First-principles data

Crystal & Space group & Case & Theory & Remark & Result & observed \\
\hline
STeW & R3m & isolated sheet, 4 layers & MGGAC & - & hole mass (harmonic mean over directions) 0.616 m_e & - \\
Al$_5$PRu$_6$ (001) surface & Immm & 12.5 Å film & HSE06 & - & calculated band gap 0.00 eV & - \\
Ag$_2$Cu (110) surface & Fmmm & 7.6 Å film & BEEF-vdW & - & work function 4.38 eV & - \\
alpha-Cu$_3$O$_8$V$_2$ & P-1 & Mn$_\text{Cu}$ defect (4-fold site), 1 in 6 & PBEsol & - & substitution energy -2.35 eV & - \\
O$_3$SiZn ilmenite (11-20) surface & - & 4.8 Å film & PBEsol & - & ionization energy 6.96 eV & - \\
ordered MgSe$_{0.25}$Te$_{0.75}$ (11-20) surface & R3m & 6.7 Å film & HSEsol & - & calculated smallest direct gap 3.100 eV & - \\
WPd12 & Im-3 & (001) surface, 7.3 Å film & HSE06 & - & density of states within about 0.2 eV of the Fermi level 0.476 states/eV per atom & - \\
Al$_3$Co$_2$Pt & - & (110) thin film, about 8 Å thick (on the ordered crystal's own axes), with Si for the outermost Al & HSE06 & - & net magnetic moment 0.35 μB/atom & - \\
C$_3$Cr$_2$N$_5$Ti$_6$ & P1 & neutral V$_\text{Ti}$ defect (site 1 of 6), 32-atom cell & r2SCAN+rVV10 & - & density of states within about 0.4 eV of the Fermi level 0.227 states/eV per atom; spin polarisation near the Fermi level 14.86 %; net spin moment of the cell 10.24 μB; largest spin moment on one atom 2.335 μB & - \\
Ca$_4$InZn$_3$ (100) surface & I4/mmm & 5.2 Å film & N12 & - & density of states within about 0.2 eV of the Fermi level 0.681 states/eV per atom & - \\
Br$_4$CsI$_2$KTa & I-4m2 & - & PBEsol & - & density of states within about 0.4 eV of the Fermi level 0.706 states/eV per atom; highest zone-centre vibration of the computed cell 204.6 cm⁻¹ & - \\
Mg$_3$O$_6$W & R-3 & S$_\text{O}$ defect (site 1 of 2), 4.17% S & DD-RSH-CAM & - & calculated widest gap near the Fermi level 4.938 eV; calculated gap between filled and empty levels 4.938 eV & - \\
Ag2In3Sn2 & C2/m & (110) surface, 8.4 Å film & r2SCAN+SOC & doubtful: it includes the strain energy of another functional's geometry & surface energy 0.35 J/m2 & - \\
Al6C3N2 & R-3m & P substituting for C (4-fold site), 1 in 12 & PBEsol & doubtful: it includes the strain energy of another functional's geometry & substitution energy 1.09 eV & - \\
CdHgS2 & I-42d & (110) surface, 6.2 Å film & TASK & - & ionization energy 5.88 eV & - \\
Rb2SeCl6 & Fm-3m & neutral Cl-on-Se antisite, 36-atom cell & HISS & - & calculated widest gap near the Fermi level 0.940 eV; calculated gap between filled and empty levels 0.792 eV; net spin moment of the cell 1 μB; largest spin moment on one atom 0.416 μB & - \\
CdZn3Se2Te2 & Amm2 & Al substituting for Zn (site 1 of 2), 8.33% Al & r²SCAN & - & lattice constant a 4.256 Å; lattice constant b 8.581 Å; lattice constant c 12.03 Å; mean distance from the doped site to its 4 nearest neighbours 2.568 Å; change in volume per atom 1.293 % & - \\
CaScSe$_2$ & P4/mmm & - & PBEsol & - & lowest optical phonon at the zone centre (negative if imaginary) 87.70 cm⁻¹ & - \\
IrTiZn$_2$ (110) surface & F-43m & 10.8 Å film & PBEsol & doubtful: the cell's symmetry or starting geometry may have kept it from a lower structure & density of states within about 0.2 eV of the Fermi level 0.743 states/eV per atom & - \\
cassiterite (O$_2$Sn) & - & Be$_\text{Sn}$ defect, 1 in 16 & HSE06 & - & lattice constant a 4.784 Å; lattice constant c 3.155 Å; mean distance from the doped site to its 6 nearest neighbours 2.179 Å; change in volume per atom 0.144 % & - \\
La3Zn2Sn2 & Immm & - & MACE-MPA-0 (machine-learned potential) & - & formation energy -0.64 eV/atom & - \\
KSnSb & P63mc & neutral Sb interstitial, 24-atom cell & r²SCAN & doubtful: the moment doesn't fit the electron count, so bands are partly filled on this k-mesh & net spin moment of the cell 0.544 μB; largest spin moment on one atom 0.105 μB & - \\
Bi$_3$In$_{12}$Sn & P4/mmm & - & r²SCAN & doubtful: it relaxed to a cell whose proportions differ from the given one's by over 8% & density of states within about 0.4 eV of the Fermi level 0.411 states/eV per atom & - \\
SrGeO3 & Pm-3m & Zr substituting for Sr, 1 in 8 & rev-vdW-DF2 & - & calculated widest gap near the Fermi level 1.021 eV; calculated gap between filled and empty levels 0.000 eV & undoped SrGeO3 (cubic perovskite, Pm-3m): band gap 2.8 eV \\
Cr3AgO8 & P-1 & - & HSE06 & - & calculated widest gap near the Fermi level 2.057 eV; calculated gap between filled and empty levels 2.057 eV; largest spin moment on one atom 2.511 μB & - \\
MgTa2O6 & P42/mnm & Re substituting for Ta, 1 in 8 & r²SCAN & - & net spin moment of the cell 2 μB & - \\
PSn & R-3m & - & rev-vdW-DF2 & - & volume 26.9 Å³/atom & - \\
ordered YSe$_{0.75}$S$_{0.25}$ & Pm-3m & - & vdW-DF-cx & - & density of states within about 0.4 eV of the Fermi level 0.495 states/eV per atom & - \\
Ag$_3$Al$_2$La & P6/mmm & Zn$_\text{Al}$ defect, 1 in 12 & r2SCAN+D3(BJ) & - & density of states within about 0.4 eV of the Fermi level 0.524 states/eV per atom & - \\
HgTl (110) surface & Pm-3m & 8.0 Å film & optB86b-vdW & - & calculated band gap 0.00 eV & - \\
AlGaPt$_2$Sr & I-4m2 & - & TM & - & density of states within about 0.2 eV of the Fermi level 0.463 states/eV per atom & - \\
Gd$_2$Mo$_3$O$_{12}$ & P-42$_1$m & S$_\text{O}$ defect (site 3 of 4), 1 in 24 & PBEsol+DMFT & - & largest lasting moment of a d shell in the paramagnet 0.047 μB; largest instantaneous moment of a d shell 1.620 μB & - \\